hybrid DFT (HSE06) predicts that La6NSe3S2 (space group C2/m) has a theoretical electronic band gap of 0.00 eV.

DFT-LDA gives Si substituting for Ga (site 3 of 8) in Ga8Te4Se3S (space group P1) (1 in 16) (remark: doubtful) a net spin magnetization integrated over the cell of 0.327 Bohr magnetons and a maximum spin magnetic moment on a single atom of 0.081 Bohr magnetons.

BLYP gives YNiIn2 (space group Cmcm) a ΔHf of -0.35 eV atom⁻¹.

vdW-DF3-opt1 gives Ba2MgS2I2(100) surface (space group I4/mmm) (t_film = 5.0 Å) a valence band maximum below the vacuum level of 5.77 eV.

Measurements on PbSe0.5Te0.5 (alloy, Fm-3m) find a band gap of 0.3 eV (300 K, optical gap). TASK gives Pb2SeTe (space group I41/amd) a theoretical smallest valence-to-conduction band gap at the same k-point of 1.374 eV.

hybrid DFT (HSE06) gives the point defect V_Al⁰ in BaMnAl3 (space group Pm-3m) (40-site supercell) (remark: doubtful) a net spin magnetization integrated over the cell of 13.8 Bohr magnetons and a maximum spin magnetic moment on a single atom of 3.356 Bohr magnetons.

DFT (PBEsol) predicts that Hf2NiCu3Ga2(11-20) surface (space group P3m1) (t_film = 10.3 Å) has a workfunction of 4.65 eV.

r2SCAN+SOC gives ScOsGe (space group P-62m) a DOS within ~0.2 eV of EF of 0.236 states/eV per atom.

r2SCAN+D4 gives GaAlSe3 (space group C2/m) (remark: doubtful: it includes the strain energy of another functional's geometry) a ΔHf of -0.74 eV atom⁻¹.

DFT-LDA predicts that CaAuInGa(100) surface (space group C2/m) (t_film = 10.4 Å) (remark: doubtful: it includes the strain energy of another functional's geometry) has an E_surf of 0.86 J m⁻².

MACE-MPA-0 (machine-learned potential) predicts that Ni9Hf4Ti5 (space group P31m) has a C44 of 34.20 GPa, a highest phonon frequency at q = 0 for the cell used in the calculation of 223.8 cm-1, an alloy formation enthalpy from the P31m parent compounds NiTi and NiHf of 5.050 meV/atom, a ν (Hill average) of 0.396, a longitudinal wave velocity of the polycrystalline aggregate of 4.321 km s⁻¹ and an aggregate shear-wave velocity VS of 1.790 km s⁻¹.

DFT (r2SCAN) predicts that the point defect Ti_In⁰ in Ti2WIn (space group P4/mmm) (32-site supercell) has a DOS within ~0.4 eV of EF of 0.743 states/eV per atom.

DFT (r2SCAN) predicts that Hf5In3(110) surface (space group P4/mmm) (t_film = 8.7 Å) has an E_surf of 1.64 J m⁻².

hybrid DFT (HSE06) predicts that ordered Hf0.5Zr1.5S3(010) surface (space group C2/m) (t_film = 21.3 Å) has a theoretical electronic band gap of 0.00 eV.

TASK predicts that a 2D sheet of NbSe2I2 (space group C2/m) (2-layer) has a valence band maximum below the vacuum level of 5.32 eV.

DFT (r2SCAN) gives Mn4FePtNi4(110) surface (space group P4/m) (t_film = 14.1 Å) a workfunction of 3.81 eV.

DFT (PBEsol) predicts that In3SnBi(001) surface (space group C2/m) (t_film = 10.6 Å) has an average nearest-neighbor distance ⟨dNN⟩ of 3.146 Å, a film thickness (nucleus to nucleus) of 9.514 Å and a shortest interatomic distance of 3.134 Å.

DFT (r2SCAN) gives AgCu6(010) surface (space group Immm) (t_film = 7.0 Å) (remark: doubtful) a DOS within ~0.2 eV of EF of 0.292 states/eV per atom.

DFT (PBEsol) gives Ca2GeAs2 (space group Cmc21) a cell volume per atom of 23.7 Å3/atom.

DFT (PBEsol) predicts that a neutral V-on-Ga antisite in VRh2Ga (space group P4/mmm) (32-atom cell, from the pure elements) has a formation energy E_f of 0.84 eV.

DFT (r2SCAN) predicts that Ta2Mo(001) surface (space group P4/nmm) (t_film = 9.8 Å) has an E_surf of 3.12 J m⁻².

DFT (PBEsol) gives epsilon-Fe5Al8 a DOS within ~0.4 eV of EF of 0.536 states/eV per atom, an electron spin polarization in an energy window around EF of -49.71 % and a maximum spin magnetic moment on a single atom of 1.821 Bohr magnetons.

PET-OMat-S (machine-learned potential) gives ordered PtSe0.5S0.5 (space group P42) an alloy formation enthalpy from the P42/m parent compounds PtS and PtSe of 29.54 meV/atom.

hybrid DFT (HSE06) gives a (10-10)-oriented film of Fe6Co5Ni (≈10-Å-thick layer, film plane {211} in the underlying cubic frame, outermost Fe exchanged for Ru) (remark: doubtful: the cells may differ in a second way, such as a distortion that only some of them made, so their differences needn't come from the stated change) a total magnetic moment per atom of 2.32 μ_B/atom.